Calculated properties

1. ordered Ga0.75Al0.25As0.75Sb0.25 in P3m1, (10-10) plane strained biaxially by +1.2%: PET-OMat-S (machine-learned potential) energy relative to the unstrained cell 2.643 meV/atom, mean in-plane stress, positive in tension 1.357 GPa
2. SrPbCrNbO6 in F-43m: PBE+U largest spin moment on one atom 2.806 μB
3. Ca2FeO3Cl, two-dimensional crystal, ε_biax = -1% in plane: PBE (remark: doubtful) energy relative to the unstrained cell 2.387 meV/atom
4. zinc-blende InSb in F-43m: PBE+D3(BJ) Vickers hardness (empirical estimate) 3.031 GPa, longitudinal speed of sound in a polycrystal 3.494 km/s, transverse speed of sound in a polycrystal 1.885 km/s, elastic Debye temperature 191.9 K [experiment: Knoop hardness 2.16 GPa, longitudinal speed of sound 3.66 km/s (298 K), transverse speed of sound 1.91 km/s (293 K), Debye temperature 200 K (zincblende, 0 K)]
5. FeCl2 in Fm-3m: LDA (VWN) (remark: not the ground state; doubtful: the average over energy may be far from the value at the Fermi level itself, and can even change the other way) density of states within about 0.2 eV of the Fermi level 1.732 states/eV per atom
6. 1T-SnSe2 in P-3m1: PBE+D3(BJ) (remark: without LO-TO splitting) highest zone-center phonon frequency 240 cm⁻¹
7. ordered Sn0.5GeSi1.5N4 in Pm, ε_[010] = +2%, uniaxial: PBE volume 12.3 Å³ per atom
8. GaAl2PAs2 in P3m1, (0001) plane strained biaxially by -1%: PBEsol static dielectric constant 12.1
9. AgCuAl in P3m1: r2SCAN volume 14.8 Å³ per atom
10. In3Ga2AlSb6 in Cm: PBE formation energy -0.12 eV per atom
11. ordered Ba0.5Sr0.5F2 in R-3m: optB88-vdW bulk modulus 77 GPa
12. ordered Sn0.5Si0.5C in R3m: BLYP volume 14.0 Å³ per atom